According to r²SCAN0, ScPO4 (space group I-4) has a theoretical bandgap energy of 7.8 eV. Experimentally, ScPO4 (I41/amd) has an optical gap of 7.5 eV (powder, exciton peak in VUV luminescence excitation spectrum).
At the PET-OMat-S (machine-learned potential) level, MoW (space group Pm-3m) (on the lattice of NbW) shows a B0 of 207 GPa.
According to LDA, NiFe (space group Pm-3m) has a net magnetic moment μ of 1.7 μB per atom. In the lab, NiFe (alloy, Fm-3m) shows a saturation moment per atom of 1.64 μB (magnetic induction).
According to PW91, PdNi6In5 (space group Imm2) (+1% biaxial strain in the (001) plane) has a DOS near EF (about ±0.4 eV) of 0.609 states/eV per atom.
According to PET-OMAD-S (machine-learned potential), beta′-ZnAg (-1% biaxial strain in the (001) plane) has a volume of 15 Å^3/atom. Experiment gives unstrained ZnAg (Pm-3m) a volume of 15.72 Å³/atom (diffraction).
At the PET-MAD-S 1.6+D3(BJ) (machine-learned potential) level, WMo2S6 (space group Cm) (-1.5% biaxial strain in the (001) plane) shows an E(ε) − E(0) of 7.417 meV/atom and a direction-averaged in-plane stress σip (positive for tension) of -4.501 GPa.
At the PBE level, BiSb (space group P2_1/m) (-1% uniaxial strain along [001]) (remark: doubtful) shows an E(ε) − E(0) of 0.864 meV/atom.
At the PBE level, CrLaGe3 (space group P6_3/mmc) (spins ferromagnetic) shows a volume of 19 Å^3/atom. In experiments on CrLaGe3 (P63/mmc), the volume is 19.20 Å³/atom (295 K, diffraction).
According to r2SCAN, Al2NiAg (space group Pmm2) (at 16 GPa) has a lattice constant a of 2.730 Å, a b-axis lattice constant of 3.952 Å, a unit cell dimension c of 4.780 Å, a density of 7.099 g/cm³, an average nearest-neighbor distance ⟨dNN⟩ of 2.506 Å and an average of the 12 shortest interatomic distances from the Al site of 2.640 Å.
At the r2SCAN level, Zn2CdTe3 (space group P3m1) (remark: without LO-TO splitting) shows a maximum zone-center phonon frequency (no LO-TO splitting) of 185 cm⁻¹.
According to MACE-MPA-0 (machine-learned potential), CaNi2Se4 (space group Fd-3m) has a Voigt–Reuss–Hill shear modulus of 9.68 GPa, a Hill Young's modulus EH of 27.56 GPa, an elastic stiffness constant C11 of 63.33 GPa, an elastic stiffness constant C12 of 59.28 GPa and an elastic stiffness constant C44 of 23.44 GPa.
At the PBE0@PBE level, Al3PAs2 (space group P6_3mc) shows a theoretical minimum direct band gap of 3.300 eV.
According to r2SCAN, beta-Fe2PO5 (at 5 GPa) has a lattice constant a of 5.305 Å, a unit cell dimension c of 12.32 Å, a density of 4.265 g/cm³, an average nearest-neighbor distance ⟨dNN⟩ of 1.713 Å, a shortest bond length from O to its first coordination sphere of 1.522 Å and a largest O–ligand distance in the first coordination shell of 2.033 Å. Measurements on Fe2PO5 (β, I41/amd) at ambient pressure find a = 5.336, c = 12.457 Å. Measurements on Fe2PO5 (Pnma) at ambient pressure find a density of 4.18 g/cm³ (single crystal, direct density measurement).
At the PBE level, ZnSiO3 (space group R32) shows a theoretical bandgap energy of 3.0 eV.
At the PBEsol level, BaCaZr2O6 (space group P4/mmm) (on the lattice of BaSrZr2O6) shows a theoretical bandgap energy of 3.2 eV.
At the PBEsol level, Ag7LiO4 (space group C2/m) (+1.5% biaxial strain in the (100) plane) shows a largest Ag–ligand distance in the first coordination shell of 2.057 Å and a strain perpendicular to the (100) plane of -2.719 %.